Within GGA-PBE, trigonal La3LuO6 (#156) is found to have a cell volume per atom of 15.6 Å³/atom.
In experiments on TiO2 (P42/mnm), the volume is 10.41 Å³/atom (diffraction). Within PET-OMAD-S (machine-learned potential), TiO2 (Pnma) is found to have a cell volume per atom of 16.5 Å³/atom.
Sn2GeSi (Pmm2) (-1% biaxial strain in the (001) plane) was studied in GGA-PBE, where its cell volume per atom equals 28.8 Å³/atom.
Experiment gives unstrained CdTe (F-43m) a volume of 34.01 Å³/atom (diffraction). wurtzite cadmium(II) telluride (#186) (+3% (0001) biaxial strain) was studied in revPBE, where its cell volume per atom equals 38.6 Å³/atom.
Ca2ZrRuO6 (C2/m) was studied in SevenNet-0 (machine-learned potential), where its cell volume per atom equals 12.7 Å³/atom.
monoclinic PtWSe4 (#10) was studied in rev-vdW-DF2, where its cell volume per atom equals 21.6 Å³/atom.
Within GGA-PBEsol, Pb2SnTiO6 (P4mm) (-4.5% biaxial strain in the (001) plane) is found to have a cell volume per atom of 13.8 Å³/atom.
tetragonal HgMnSTe (#123) (pressure: 1.5 GPa) was studied in SevenNet-0 (machine-learned potential), where its cell volume per atom equals 23.3 Å³/atom.
tetragonal Sc2GaY2N5 (#139) (+0.5% strain applied along the [100] axis) was studied in LAK, where its cell volume per atom equals 12.9 Å³/atom.
RuCoAl2 (P4/mmm) (+1% uniaxial strain along [110]) was studied in GGA-PBEsol, where its cell volume per atom equals 12.4 Å³/atom.
tetragonal NbP (niobium monophosphide) (#109) was studied in LAK, where its cell volume per atom equals 16.5 Å³/atom.
Within r²SCAN+D3(BJ), orthorhombic HfZr3O8 (#65) is found to have a cell volume per atom of 12.7 Å³/atom.
Within GGA-PBE, tetragonal FeNi2 (#139) is found to have a cell volume per atom of 11.2 Å³/atom.
Within DFT-LDA, orthorhombic GeSiCSn (#31) is found to have a cell volume per atom of 17.5 Å³/atom.
Within PBEsol+D3(BJ), cubic caesium tin bromide (#221) is found to have a cell volume per atom of 37.2 Å³/atom.
rhombohedral InAlN2 (#160) (pressure: 1.5 GPa) was studied in CHGNet 0.3.0+D3(BJ) (machine-learned potential), where its cell volume per atom equals 12.9 Å³/atom.
Within rev-vdW-DF2, GaBSb2 (P-6m2) is found to have a cell volume per atom of 22.5 Å³/atom.
When AgCl (Fm-3m) is measured, the volume is 21.33 Å³/atom (diffraction). hexagonal AgCl (silver monochloride) (#186) was studied in GGA-PBEsol, where its cell volume per atom equals 25.5 Å³/atom.
orthorhombic Fe3Co3Pt2 (#47) was studied in GGA-PBEsol, where its cell volume per atom equals 12.1 Å³/atom.
Al2PAs (P-4m2) (-1.2% biaxial strain in the (001) plane) was studied in GFN1-xTB (tight binding), where its cell volume per atom equals 21.2 Å³/atom.
In the lab, SiSe2 (Ibam) shows a volume of 28.28 Å³/atom (diffraction). Within r²SCAN+D3(BJ), tetragonal SiSe2 (silicon(IV) selenide) (#122) is found to have a cell volume per atom of 25.5 Å³/atom.
Experimentally, unstrained Fe2O3 (R-3c) has a volume of 10.09 Å³/atom (diffraction). rhombohedral Fe2O3 (diiron trioxide) (#167) (+1.5% strain applied along the [1-100] axis) was studied in GGA-PBE, where its cell volume per atom equals 8.8 Å³/atom.
Fe4CoPt3 (I4/mmm) (+1.2% biaxial strain in the (001) plane) was studied in GGA-PBE, where its cell volume per atom equals 13.5 Å³/atom.
Within DFT-LDA, wurtzite SiGe is found to have a cell volume per atom of 20.6 Å³/atom.